Experiment gives Ir (Fm-3m) at ambient pressure a volume of 14.15 Å³/atom (diffraction). vdW-DF-C09 predicts that Ir (at 4.5 GPa) has a volume per atom of 14.0 Å^3/atom.

PET-OMat-S (machine-learned potential) predicts that FePtCo in P3m1 has a volume per atom of 13.1 Å^3/atom.

GGA-PBEsol gives orthorhombic hafnium titanium silicide (HfTi3Si4) in Pmmm (-1.5% [001] uniaxial strain) a volume per atom of 14.8 Å^3/atom.

GGA-PBE predicts that Heusler FeCo2Si has a volume per atom of 11.1 Å^3/atom.

GGA-PBEsol gives cubic intermetallic NaSn3 in Pm-3m (+2.4% [001] uniaxial strain) a volume per atom of 25.7 Å^3/atom.

MACE-MPA-0 (machine-learned potential) gives SnSi4 in R3m a volume per atom of 23.3 Å^3/atom.

GGA-PBEsol predicts that rhombohedral iron palladium silicide (FePdSi4) in R-3m (-1.5% (0001) biaxial strain) has a volume per atom of 13.9 Å^3/atom.

LDA predicts that tetragonal titanium chromium nitride (TiCrN2) in P4/mmm (+2.4% (110) biaxial strain) has a volume per atom of 9.1 Å^3/atom.